First-principles data

| crystal | space group | case | functional | remark | result | experimental value |
|---|---|---|---|---|---|---|
| hexagonal titanium diboride | - | +3.6% uniaxial strain along [11-20] | HSE06 | - | volume 8.6 Å3/atom | unstrained TiB2 (P6/mmm): volume 8.55 Å³/atom (diffraction) |
| Re3Se2Te4 | P-6m2 | - | v2-sregTM | - | density of states within about 0.2 eV of the Fermi energy 0.668 states/eV per atom; DOS spin polarization near EF 46.50 %; maximum local spin moment 0.825 Bohr magnetons | - |
| Au1 K1 P1 Se3 | C2/m | -1.2% uniaxial strain along [100] | r²SCAN | - | volume 27.6 Å3/atom | - |
| Al6 Mo1 Ru2 | Fmmm | - | PBEsol | - | formation energy from the elements -0.44 eV/atom | - |
| CaSn2Se3 | P-3m1 | - | PBEsol | - | wavenumber of the lowest-lying optical phonon at the Brillouin zone centre (negative if imaginary) 54.60 cm-1; photon energy at which the absorption coefficient reaches 10 μm⁻¹ 1.575 eV; reflectance at 589 nm 46.94 %; imaginary refractive index (589 nm) 1.092; n(193 nm) 0.970; imaginary refractive index (193 nm) 1.790 | - |
| Cu1 Mn1 P2 Y1 | I-4m2 | - | SevenNet-0 (machine-learned potential) | not the ground state | volume 14.6 Å3/atom | - |
| mercuric sulfide | P63/mmc | - | PBEsol | - | volume 25.0 Å3/atom | HgS (F-43m): volume 25.05 Å³/atom (diffraction) |
| Ge2S3Te | - | sheet, +0.8% biaxial strain in its plane | r²SCAN | - | density of states within about 0.2 eV of the Fermi energy 0.204 states/eV per atom; avg. in-plane σ2D (tension > 0) 0.854 N/m | - |
| Cd2 K2 Pb1 Te4 | C2/m | -1% uniaxial strain along [100] | SevenNet-l3i5 (machine-learned potential) | - | volume 37.0 Å3/atom | - |
| As1 Bi1 Y2 | P4/mmm | - | HSE06 | - | density of states within about 0.2 eV of the Fermi energy 0.066 states/eV per atom | - |
| Br6 I1 Tl1 | P-1 | - | HSE06 | - | calculated bandgap energy 2.52 eV | - |
| As2 Fe1 N2 Sn1 Th2 | P-4m2 | - | MACE-MPA-0 (machine-learned potential) | - | volume 19.4 Å3/atom | - |
| Co2 Mg3 Y4 | P2/m | +1.5% uniaxial strain along [100] | r²SCAN | - | volume 24.0 Å3/atom | - |
| Cd3MgS2Te2 | Pmm2 | +1.6% biaxial strain in the (100) plane | r²SCAN | - | energy relative to the unstrained structure 3.215 meV/atom; average in-plane stress (tensile positive) 1.200 GPa | - |
| Ga1 Ni6 Zr1 | P4/mmm | - | HSE06 | - | formation energy from the elements -0.33 eV/atom | - |
| Al1 B1 Ga4 N6 | R3 | - | PBEsol | - | C13 103.8 GPa; C33 410.4 GPa; C44 111.8 GPa; Voigt-Reuss-Hill Poisson ratio ν_VRH 0.250; hardness (Vickers, empirical estimate) 18.96 GPa; longitudinal acoustic velocity (polycrystalline average) 8.305 km s⁻¹ | - |
| Al1 Ir6 Zr1 | P4/mmm | - | WC | - | density of states within about 0.2 eV of the Fermi energy 0.863 states/eV per atom | - |
| Ga1 Mn2 Pd8 | C2/m | - | BEEF-vdW | not the ground state; doubtful: it includes the strain energy of another functional's geometry | formation energy from the elements -0.27 eV/atom | - |
| Au2PdAg | Fm-3m | - | r²SCAN | - | density of states within about 0.2 eV of the Fermi energy 0.269 states/eV per atom; average Fermi velocity 9.699 10⁵ m/s; C11 133.3 GPa; C12 148.2 GPa; C44 77.38 GPa | - |
| Ba3 Ge2 Pb2 | Immm | - | r²SCAN | - | formation energy from the elements -0.61 eV/atom | - |
| Au1 Hg1 Sc1 | P-62m | - | PBEsol | - | bulk modulus B0 104 GPa | - |
| Al2 Hf1 Mg1 O6 | R3 | - | HSE06 | - | calculated minimum direct band gap 7.079 eV; hole effective mass (harmonic mean over directions) 1.076 mₑ | - |
| I1 O6 Pb1 Sc1 | P312 | - | MACE-MPA-0 (machine-learned potential) | - | shear modulus (VRH average) 37.84 GPa; E_Hill 98.54 GPa; C11 164.4 GPa; C12 87.66 GPa; C13 42.93 GPa; C33 106.5 GPa | - |
| neptunium tetrabromide | I41/amd | - | r²SCAN | - | formation energy from the elements -1.74 eV/atom | NpBr4 (C2/m): formation enthalpy -773.3 kJ/mol (298.15 K, solution calorimetry in HCl) |
| alpha-cadmium indium selenide | - | - | HSE06 | - | calculated bandgap energy 1.80 eV | band gap 1.51 eV (α, 300 K, indirect, absorption) |
| Ge1 Ta7 | Pm-3 | - | MS-PBEl | - | formation energy from the elements -0.12 eV/atom | - |
| F6 Na1 Rh1 | R-3 | - | HSE06 | - | maximum local spin moment 1.364 Bohr magnetons | - |
| Cl12 Os1 S2 | C2/m | on the lattice of OsS2Br12 | HISS | doubtful: the result may have an error that comes from the set-up or the analysis | maximum local spin moment 1.491 Bohr magnetons | - |
| Hg2 Pb3 S4 Te1 | R3m | - | PET-MAD-S 1.6 (machine-learned potential) | - | volume 26.0 Å3/atom | - |
| NbAl6 | C2/m | +0.8% uniaxial strain along [001] | PBEsol | - | calculated bandgap energy 0.00 eV | - |
| hexaindium heptasulfide | P21/m | +1.6% uniaxial strain along [010], other dimensions held | HSE06 | - | calculated minimum direct band gap 0.877 eV | unstrained In6S7 (P21/m): band gap 0.75 eV (intrinsic dark conductivity) |
| Fe2 Ni3 Pt5 | C2/m | +1% uniaxial strain along [010] | PBEsol+DMFT | - | maximum dynamically screened moment of a d shell in the paramagnetic state 2.658 Bohr magnetons; largest instantaneous d-electron local moment 2.858 Bohr magnetons | - |